Simulation summary

Measurements on unstrained SmS (Fm-3m) find a volume of 23.15 Å³/atom (diffraction). PET-OMat-S (machine-learned potential) predicts that samarium(II) sulfide (SmS) (No. 225) (-1% [110] uniaxial strain) has an average volume per atom of 22.7 Å³ per atom.
LDA gives InBN₂ (No. 8) (+1% [010] uniaxial strain) an average volume per atom of 11.2 Å³ per atom.
r2SCAN predicts that ordered W₀.₃₇₅Mo₀.₆₂₅N (No. 187) (+1.5% [0001] uniaxial strain) has an average volume per atom of 10.2 Å³ per atom.
PBE predicts that SnSeN₂S (No. 119) has an average volume per atom of 16.4 Å³ per atom.
In the lab, MoS2 (P63/mmc) at ambient pressure shows a volume of 17.73 Å³/atom (diffraction). rev-vdW-DF2 gives 2H-MoS2 (P63/mmc) (at 1 GPa) an average volume per atom of 17.5 Å³ per atom.
PBE gives ordered CoGe₁.₇₅Si₀.₂₅ (No. 5) (+1.5% [100] uniaxial strain) an average volume per atom of 14.5 Å³ per atom.
In experiments on InGaO3 (P63/mmc), the volume is 11.42 Å³/atom (diffraction). SevenNet-l3i5+D3(BJ) (machine-learned potential) predicts that InGaO₃ (No. 8) has an average volume per atom of 12.4 Å³ per atom.
PET-OMat-S+D3(BJ) (machine-learned potential) predicts that ordered AlAs₀.₅Sb₀.₅ (No. 160) (biaxially strained by +1.6% in the (0001) plane) has an average volume per atom of 26.5 Å³ per atom.
PBE predicts that ScVSi₂ (No. 51) (5 GPa) has an average volume per atom of 14.7 Å³ per atom.
PBE+D3(BJ) predicts that SbB₃N₄ (No. 44) has an average volume per atom of 13.1 Å³ per atom.
PBEsol gives ScPb₂SbO₆ (No. 123) (-3% [110] uniaxial strain) an average volume per atom of 13.1 Å³ per atom.
LDA gives CoNi3Si8 (R-3m) (+1% uniaxial strain along [100]) an average volume per atom of 12.7 Å³ per atom.
PBE+D3(BJ) gives MoSSe (No. 187) (P-6m2 site ordering, fraction of unlike pairs = 5%) an average volume per atom of 18.5 Å³ per atom.
LDA gives CdHgSeTe (R3m) (at 1 GPa) an average volume per atom of 30.1 Å³ per atom.
PBE predicts that Sr2Fe3Au6 (R-3c) has an average volume per atom of 20.4 Å³ per atom.
As measured, MgTe (P63mc) has a volume of 33.00 Å³/atom (diffraction). WC predicts that NaCl-type magnesium telluride has an average volume per atom of 25.9 Å³ per atom.